Crystal  Symmetry  Case  expt.  Functional  Remark  Computed band-gap energy [eV]
rhombohedral RuCuZn2 (11-20) surface  R-3m, No. 166  thickness t = 13.4 Å  -  optPBE-vdW  -  0.00
monoclinic MgPt2Si2  C2/m, No. 12  -  -  r2SCAN+SOC  -  0.00
V5Al2  C2/m  (100) surface, 4.6 Å film  -  HSE06 hybrid DFT  -  0.00
TiTa2Nb3Ge3  R3  -  -  DFT (PBEsol)  -  0.00
rhombohedral ordered Li0.5Na0.5PbBr3  R3, No. 146  -  -  HSE06 hybrid DFT  -  3.95
tetragonal AgCuIn2Se4 (1 0 0) surface  I-42m, No. 121  thickness t = 14.8 Å  AgCuIn2Se4 (alloy, I-42d): band gap = 1.14 eV (film, optical absorption)  r2SCAN+D3(BJ)  -  0.41
triclinic CaMg3Nb2N6  P1, No. 1  -  -  DD-r2SCANH  -  2.57
monoclinic UCrO4 (0 0 1) surface  P2_1/c, No. 14  thickness t = 5.3 Å  -  DFT (PBEsol)  doubtful  0.00
orthorhombic Sc2PdCuAl4 (1 1 0) surface  Amm2, No. 38  thickness t = 8.8 Å  -  optB86b-vdW  -  0.00
tetragonal La4Sn2O  I4/mmm, No. 139  -  -  HSE12s  -  0.00
orthorhombic Y2GaTe (0 0 1) surface  Cmcm, No. 63  thickness t = 10.3 Å  -  HISS  -  0.00
triclinic K4ThSe4  P-1, No. 2  -  -  DFT-LDA  -  1.80
tetragonal TaRuO4 (1 1 0) surface  I4_1md, No. 109  thickness t = 7.2 Å  -  r2SCAN meta-GGA  -  0.00
hexagonal MgIr2 (10-10) surface  P6_3/mmc, No. 194  thickness t = 13.4 Å  -  HISS  -  0.00
FrLuS2  -  thin film exposing the (11-20) face, around 8 Å in thickness, indices relative to the ordered structure's axes, outermost Fr exchanged for Rb  -  DFT (PBEsol)  -  2.26
ScPt2In  -  thin film exposing the (110) face, ≈9 Å thick, In → Al substitution at the outermost In sites  -  HSE06 hybrid DFT  -  0.00
tetragonal ZrNi2Cu (1 0 0) surface  I4/mmm, No. 139  thickness t = 3.8 Å  -  r2SCAN+rVV10  -  0.00
orthorhombic BaGa2Ge2 (0 1 0) surface  Cmcm, No. 63  thickness t = 10.7 Å  -  HSEsol  -  0.00
trigonal ZrTi2Pt9  P-3m1, No. 164  -  -  vdW-DF2  -  0.00
orthorhombic KAs (0 0 1) surface  P2_12_12_1, No. 19  thickness t = 5.8 Å  -  WC  -  1.11
orthorhombic Sc2Pd2Ga (1 0 0) surface  Immm, No. 71  thickness t = 6.4 Å  -  HSE06 hybrid DFT  -  0.00
monoclinic PdNb2S2Se4  C2/m, No. 12  freestanding sheet, 2-layer slab  -  HSE06 hybrid DFT  -  0.00
rhombohedral NaNbO3  R3c, No. 161  -  NaNbO3 (orthorhombic perovskite, Pbcm): band gap = 3.45 eV  DFT (PBEsol)  -  2.73
tetragonal CsCdAs  P4/nmm, No. 129  -  -  HISS  -  1.05
trigonal Li2PtBr6  P-31m, No. 162  -  -  DFT-LDA  -  1.65
Mg2LaAs2  -  thin film exposing the (10-11) face, around 10 Å in thickness, indices relative to the ordered structure's axes, outermost As exchanged for Bi  -  HISS  -  0.00
LaIr2Al2  -  (100) film, about 8 Å thick (on the ordered crystal's own axes)  -  DFT (PBEsol)  -  0.00
TaNbMoP3  Amm2  (010) surface, 6.5 Å film  -  HSE06 hybrid DFT  -  0.00
W6CoNi3Al6  P-6  -  -  r2SCAN meta-GGA  -  0.00
tetragonal Ta2TiO6 (0 0 1) surface  P4_2/mnm, No. 136  thickness t = 17.8 Å  -  r2SCAN meta-GGA  -  0.00
tetragonal Ti5Au2Al  I4/mmm, No. 139  -  -  HSEsol  -  0.00
tetragonal Sc4AsSe4  I4/m, No. 87  -  -  vdW-DF-cx  -  0.00